Simulation summary

compound; space group; system; method; remark; result; measured
monoclinic CaGe₃S₄; Pm, #6; -1.2% biaxial strain in the (010) plane; DFT-LDA; doubtful: the cells may differ in a second way, such as a distortion that only some of them made, so their differences needn't come from the stated change; calculated Eg (direct) 0.522 eV; -
Sc2GaN3; Immm; +2.4% biaxial strain in the (001) plane, other dimensions held; B3LYP; -; calculated Eg (direct) 3.339 eV; -
Mg2SrS3; P-3m1; -; DD-RSH-CAM; -; calculated Eg (direct) 4.362 eV; -
O3-NaCoO2; R-3m; -; HSE06 hybrid DFT; -; calculated Eg (direct) 4.254 eV; -
cubic FrNbN₂; Fd3̄m, #227; -; HSE06 hybrid DFT; -; calculated Eg (direct) 2.585 eV; -
tetragonal MgHfN₂; I4₁/amd, #141; -; HSE12s; -; calculated Eg (direct) 1.864 eV; -
orthorhombic strontium peroxide (SrO₂); Cmcm, #63; -; HSEsol; -; calculated Eg (direct) 4.747 eV; -
tetragonal Al₂PAs; P4̄m2, #115; -; PBE0-1/3; -; calculated Eg (direct) 3.315 eV; -
wurtz-stannite copper zinc silicon sulfide; -; +0.75% uniaxial strain along [001]; evGW0@r2SCAN; -; calculated Eg (direct) 2.453 eV; unstrained Cu2ZnSiS4 (wurtz-stannite, Pmn21): smallest direct gap = 3.32 eV (300 K)
trigonal InAl₃P₃Bi; P3m1, #156; at 1.5 GPa; r2SCAN+D3(BJ); doubtful: the gap is so narrow that the bands may be crossed or inverted; calculated Eg (direct) 0.145 eV; -
monoclinic palladium selenate (PdSeO₄); C2/c, #15; +3.6% uniaxial strain along [100]; HSE06 hybrid DFT; -; calculated Eg (direct) 3.495 eV; -
rhombohedral CdZn₃Se₂Te₂; R3m, #160; +1.5% uniaxial strain along [11-20]; DSH; -; calculated Eg (direct) 1.160 eV; -
BaAl2O4; P6322; +3% uniaxial strain along [0001], other dimensions held; HSE06 hybrid DFT; -; "calculated Eg (direct) 5.683 eV; strain-induced change in total energy 8.551 meV atom⁻¹; uniaxial stress σ (positive in tension) 6.321 GPa"; unstrained BaAl2O4 (P63): band gap = 5.8 eV (approximate)
tetragonal Al₄AsSb₃; P4̄m2, #115; +2% uniaxial strain along [100]; HSE06 hybrid DFT; -; calculated Eg (direct) 1.454 eV; -
monoclinic TeSe₂; C2, #5; -3% uniaxial strain along [010], other dimensions held; TASK; -; calculated Eg (direct) 1.615 eV; -
tetragonal CsAgBr₂; P4/nmm, #129; -; r2SCAN+D3(BJ)+SOC; -; calculated Eg (direct) 2.858 eV; -
rhombohedral Sb₃GaS₃Se₃; R3, #146; on the lattice of In3GaS3Se3; HSE06 hybrid DFT; -; calculated Eg (direct) 1.670 eV; -
emplectite (CuBiS₂); -; at 1.5 GPa; HISS; -; calculated Eg (direct) 1.809 eV; CuBiS2 (Pnma) at ambient pressure: band gap = 1.65 eV (approximate value)
rhombohedral Na₂TaBiO₆; R3, #146; +1.6% biaxial strain in the (10-10) plane; DFT (PBEsol); -; calculated Eg (direct) 1.489 eV; -
vacancy-ordered double perovskite rubidium hexachlorostannate; Fm3̄m, #225; -; HISS; -; calculated Eg (direct) 4.542 eV; optical gap = 4.42 eV (powder, diffuse reflectance)
trigonal MgCd₂SSe₂; P3m1, #156; -; M11; -; calculated Eg (direct) 6.497 eV; -
monoclinic MgWS₄; P2/c, #13; -4.5% biaxial strain in the (100) plane, other dimensions held; HSE06 hybrid DFT; -; "calculated Eg (direct) 0.434 eV; strain-induced change in total energy 47.20 meV atom⁻¹; mean in-plane normal stress in the tension-positive convention -9.111 GPa"; -
rhombohedral MgLa₂GeO₆; R3̄, #148; at 5 GPa; DFT-LDA; -; calculated Eg (direct) 4.527 eV; -
rhombohedral Ti₂PtNiGe₂; R3m, #160; -; HSE06 hybrid DFT; -; calculated Eg (direct) 1.684 eV; -
Li2SrSnTe2Se2; Fmm2; -; HSE06 hybrid DFT; -; calculated Eg (direct) 1.738 eV; -
Be4CdTe5; I-4m2; +0.8% uniaxial strain along [001]; HSE06 hybrid DFT; -; "calculated Eg (direct) 2.512 eV; strain-induced change in total energy 0.349 meV atom⁻¹; uniaxial stress σ (positive in tension) 0.570 GPa"; -
tetragonal Li₂RaSiS₄; I4̄2m, #121; -; DD-RSH-CAM; -; calculated Eg (direct) 4.655 eV; -
Mg3Zn2S5; C2/m; -; r2SCANh; -; calculated Eg (direct) 2.539 eV; -
rhombohedral Li₃AuCl₄; R3m, #160; -; r2SCAN+SOC; -; calculated Eg (direct) 1.940 eV; -
tetragonal Ca₂HgP₂; I4/mmm, #139; on the lattice of Sr2HgP2; BLYP; -; calculated Eg (direct) 1.108 eV; -
MgCd2Zn3O6; P3m1; -; HSE06 hybrid DFT; -; calculated Eg (direct) 1.500 eV; -
orthorhombic MgHgTe₂; Pmn2₁, #31; at 1 GPa; HSE06 hybrid DFT; -; calculated Eg (direct) 1.407 eV; -